ordered Sr0.5Ca0.5RuO3 in I-42m, at 12 gigapascals
functional: PET-OMat-S (machine-learned potential)
volume: 11.3 Å³ per atom

Mn in Im-3m
functional: PBE
remark: not the ground state
magnetic moment: 0.82 μB per atom

ZnPbSSe in P3m1
functional: HSEsol
calculated band gap: 1.25 eV

ordered In0.5Ga0.5S in P3m1
functional: rev-vdW-DF2
electron effective mass: 0.15 electron masses

BiCaK in P4/nmm
functional: LDA
calculated band gap: 1.02 eV

Sb2S3, sheet, biaxial in-plane strain ε = +0.5%
functional: PBEsol
mean distance to the nearest neighbour: 2.699 Å
height between the outermost atoms: 6.430 Å
shortest distance from Sb to its first shell of neighbours: 2.658 Å
longest distance from Sb to its first shell of neighbours: 2.867 Å

TaLuO4 in P-4m2
functional: WC
calculated smallest direct gap: 2.657 eV

CdIr4 in R-3m
functional: PBEsol
calculated band gap: 0.00 eV

ordered InP0.6As0.4 in I-4m2
functional: LDA
lowest optical phonon at the zone centre (negative if imaginary): 44.90 cm⁻¹

Sn2Lu2O7 in C2/m
functional: PBE
volume: 16.0 Å³ per atom

GeCuTe2 in P4/mmm
functional: PET-OMat-S (machine-learned potential)
remark: without LO-TO splitting
highest zone-center phonon: 100 cm⁻¹

HfCl4 in P2/c, +1% uniaxial strain along [001]
functional: PBE+D3(BJ)
volume: 27.1 Å³ per atom
measured: unstrained HfCl4 (P2/c): volume = 27.35 Å³/atom (diffraction)